DFT results

Al5 As3 P2 in I-4m2, No. 119 by HSE06 → computed smallest direct gap 2.294 eV
Ge1 Mg1 O3 in C2/m, No. 12 by revPBE → computed smallest direct gap 2.993 eV; vs observed: Ge1 Mg1 O3 (Pbca): optical gap = 5.68 eV (polycrystal, 295 K, diffuse reflectance)
scheelite-type BaWO4, (0 0 1)-oriented surface, 12.9 Å thin film by HSE06@PBE → computed smallest direct gap 6.287 eV
Cd3 Se4 Zn1 in Cm, No. 8, (0 1 0)-oriented surface, 4.2 Å thin film by HSE06@PBE → computed smallest direct gap 3.115 eV
Ag1 Be1 Ga1 S3 in P-1, No. 2 by PBE → computed smallest direct gap 2.151 eV
trigonal Te in P3_121, No. 152 by r2SCAN (remark: doubtful: the gap is so narrow that the bands may be crossed or inverted) → computed smallest direct gap 0.123 eV; vs observed: band gap = 0.33 eV (0 K)
Ca2 Cl1 N1 in R-3m, No. 166, (11-20)-oriented surface, 7.2 Å thin film by r²SCAN+D3(BJ)-ATM → computed smallest direct gap 1.570 eV
Ga1 N1, (10-10)-oriented surface, 11.2 Å thin film by PBE → computed smallest direct gap 1.519 eV; vs observed: bulk Ga1 N1 (2H, P63mc): band gap = 3.39 eV (direct)
rutile SnO2 in P42/mnm, (100) surface, 7.2 Å film by HSE06@PBE → computed smallest direct gap 3.375 eV; vs observed: bulk SnO2 (P42/mnm): band gap = 3.6 eV (bulk)
GaAlWO6 in P-421m by PBEsol → computed smallest direct gap 1.083 eV
PbBr2 in R-3m, sheet, 1 layer by HSE06 → computed smallest direct gap 4.080 eV; vs observed: bulk PbBr2 (Pnma): band gap = 4.1 eV (8 K, two-photon excitation spectroscopy)
B1 N1 in F-43m, No. 216, (1 1 0)-oriented surface, 3.8 Å thin film by PBE → computed smallest direct gap 0.711 eV; vs observed: B1 N1 (hexagonal (h-B1 N1), P63/mmc): smallest direct gap = 6.45 eV (film, doped, 300 K, photocurrent excitation spectroscopy)
LiAg3Cl4 in C2/m by PBEsol → computed smallest direct gap 1.306 eV
Mg3 O4 Zn1 in R-3m, No. 166, (11-20)-oriented surface, 6.0 Å thin film by r2SCAN → computed smallest direct gap 2.007 eV
Y2ScInN4 in C2/m, (010) surface, 8.4 Å film by HSE03 → computed smallest direct gap 1.091 eV
ZrGeO4 in Cmmm, (100) surface, 13.1 Å film by HSE06@PBE → computed smallest direct gap 2.861 eV
S3 Sb2 in R-3m, No. 166, atomically thin sheet, thickness 1 layer by PBE → computed smallest direct gap 1.019 eV; vs observed: bulk S3 Sb2 (Pnma): smallest direct gap = 1.72 eV (single crystal, direct, optical absorption)
S3 Sb4 Te3 in Cm, No. 8, atomically thin sheet, 2 ML by HSE06@PBE → computed smallest direct gap 0.593 eV
4H-ZnS in P63mc, (11-20) surface, 9.5 Å film by PBE0 → computed smallest direct gap 4.518 eV; vs observed: bulk ZnS (4H, P63mc): band gap = 3.85 eV
HfO2 in P42/nmc, (100) surface, 5.4 Å film by HSE06@PBE → computed smallest direct gap 4.232 eV; vs observed: bulk HfO2 (phase not stated): smallest direct gap = 5.9 eV
H6 Na2 Pt1 in Fm-3m, No. 225 by PBEsol → computed smallest direct gap 4.183 eV
Al1 As3 Ga3 P1 in Cm, No. 8, (0 1 0)-oriented surface, 6.0 Å thin film by PBEsol → computed smallest direct gap 0.433 eV
Ga1 In3 Se4 in Pm, No. 6, atomically thin sheet, 2 ML by HSE06 → computed smallest direct gap 1.871 eV
S2 Zr1 in P6_3mc, No. 186, atomically thin sheet, 3 ML by HSE06@PBE → computed smallest direct gap 2.778 eV
MgZnO2 in R3m, (11-20) surface, 4.9 Å film by PBE0@PBE → computed smallest direct gap 4.694 eV; vs observed: MgZnO2 (alloy, P63mc): band gap = 4.5 eV (film)
Ge1 Si3 in R3m, No. 160, (11-20)-oriented surface, 7.8 Å film with H-terminated surfaces by PBE → computed smallest direct gap 1.194 eV
cristobalite SiO2 in P4_12_12, No. 92, (1 0 0)-oriented surface, 10.0 Å thin film by HSE06 → computed smallest direct gap 3.862 eV; vs observed: bulk SiO2 (P42/mnm): optical gap = 8.75 eV (single crystal, 290 K, optical absorption threshold)
Al2 As1 P1 in R3m, No. 160, (11-20)-oriented surface, 5.9 Å thin film by PBEsol → computed smallest direct gap 0.257 eV
rock-salt MgS in Fm-3m, No. 225, (0 0 1)-oriented surface, 7.8 Å thin film by HSE06@PBE → computed smallest direct gap 4.191 eV
AgCl, (001) film, about 11 Å thick, with Li for the outermost Ag by PBEsol → computed smallest direct gap 3.275 eV
monoclinic ZrO2 in P21/c, (010) surface, 5.2 Å film by HSE06@PBE → computed smallest direct gap 3.693 eV; vs observed: bulk ZrO2 (monoclinic, P21/c): smallest direct gap = 5.3 eV (electron energy loss spectroscopy)
CuBiS2 in Pnma, (010) surface, 3.9 Å film by PBEsol → computed smallest direct gap 1.031 eV; vs observed: bulk CuBiS2 (Pnma): band gap = 1.65 eV